Compound  Symmetry  System  Method  Remark  Result  experiment
SrSn2As2  #166  +1.6% biaxial strain parallel to (0001)  MACE-MPA-0 (machine-learned potential)  -  strain-induced change in total energy 2.982 meV atom⁻¹; average in-plane normal stress (+ tensile, − compressive) 1.045 GPa  -
GaAlO3  R3c  +1.5% biaxial strain in the (10-10) plane, other dimensions held  PBEsol  -  mean nearest-neighbor separation 1.902 Å; minimum first-shell distance around Al 1.891 Å; distance from aluminum to the furthest atom in its first coordination sphere 1.999 Å  -
antiperovskite Ti3InC  -  -  MACE-MPA-0 (machine-learned potential)  -  lowest Γ-point phonon frequency excluding acoustic modes (imaginary reported as negative) 104.6 cm-1  -
gallium monophosphide  -  uniaxial strain ∥ [110]: +2%  PBE+D3  doubtful  m_e* 0.33 mₑ  GaP (F-43m): electron mass 0.25 m_e (n-type, cyclotron mass, B along [100], pulsed-field cyclotron resonance)
BST 50/50  #38  -  PBEsol  -  cell volume per atom 12.2 Å3/atom  -
HfZr3O8  C2/m  -  SevenNet-l3i5 (machine-learned potential)  without LO-TO splitting  highest optical phonon frequency at Γ 752 cm-1  -
LiAlTi2O6  #25  -  PBEsol  doubtful: the cells may differ in a second way, such as a distortion that only some of them made, so their differences needn't come from the stated change  harmonic mean of the directional hole effective masses 3.575 mₑ  -
ZrNbN2  P3m1  +2.25% shear strain between [1-100] and [0001]  r2SCAN  -  density of states at the Fermi energy 0.747 states/eV per atom; mean carrier speed at the Fermi energy 2.823 10⁵ m/s  -
spinel dimagnesium silicate  -  uniaxial strain ∥ [001]: -1%  PBEsol  -  calculated band gap E_g 4.97 eV  unstrained Mg2SiO4 (forsterite, olivine, Pnma): band gap 8.8 eV (approximate)
Mg3P2  Pn-3m  -  r2SCAN  -  cell volume per atom 21.4 Å3/atom  volume 20.75 Å³/atom (diffraction)
MoWSe4  #164  uniaxial strain ∥ [11-20]: -1.2%  PBE+D3(BJ)  -  ⟨ε_⊥⟩ 0.210 %  -
BaZrGa6  #123  -  PET-OMat-S (machine-learned potential)  -  cell volume per atom 21.5 Å3/atom  -
Cs2Sn2Cl3Br3  #115  uniaxial strain ∥ [100]: +3.6%  PBE+D3  -  cell volume per atom 38.5 Å3/atom  -
Ge2CO6  C222  on the lattice of Si2CO6  PBE  -  mean nearest-neighbor separation 1.518 Å  -
YScN2  #123  -  PBEsol  -  a 3.315 Å; unit-cell parameter c 4.673 Å; mass per unit volume 5.236 g/cc; mean nearest-neighbor separation 2.337 Å  -
Co6ZnGeC2  P4/mmm  -  LDA  -  bulk modulus 272 GPa  -